- wolframite-type ScNbO4 (space group P2/c), Pb substituting for Sc, 1 in 4: BLYP (remark: doubtful: it includes the strain energy of another functional's geometry) substitutional energy 8.16 eV
- CaIr2SiGe (space group I4mm), (100) surface, 4.1 Å film: v2-sregTM mean density of states in a window of roughly ±0.2 eV centred on EF 0.646 states/eV per atom
- TiTe (space group P4/nmm): HSE06+D3(BJ) calculated electronic band gap 0.00 eV
- FrYO₂ (space group P6₃/mmc): PBEsol CBM effective mass 0.40 m₀
- CsZnAs (space group C2/m), phosphorus-for-arsenic substitution (P_As), 1 in 12: r2SCAN substitutional energy 0.14 eV
- Ga4VO8 (space group C2/m), Co substituting for Ga (4-fold site), 1 in 8: r2SCAN substitutional energy 2.52 eV
- Co₄B₆O₁₃ (space group I4̄3m), neutral copper interstitial (Cuᵢ), 46-atom cell, from the pure elements: LDA (remark: not the ground state; doubtful: it includes the strain energy of another functional's geometry) energy of formation 1.34 eV
- Po₃Bi₂ (space group R3̄m), sheet, 1 layer: rev-vdW-DF2 ionization energy 5.10 eV
- ZrAg₅ (space group C2/m): EAM (force field) mean atomic volume 18.0 Å³/atom
- Lu2Au2In (space group P4/mbm), Zn substituting for Au, 1 in 12: HSE06 substitutional energy 0.96 eV
- alpha′-Ag₃In (space group Pm3̄m): r2SCAN unit cell dimension a 4.190 Å, ρ_calc 9.895 g/cm³, mean nearest-neighbor separation 2.963 Å, mean In–neighbor distance (12 nearest neighbors) 2.963 Å [experiment: a = 4.144 Å (diffraction)]
- Ca₂Pd₃(101) surface (space group P4/mbm), 10.7 Å film: r2SCAN+SOC calculated electronic band gap 0.00 eV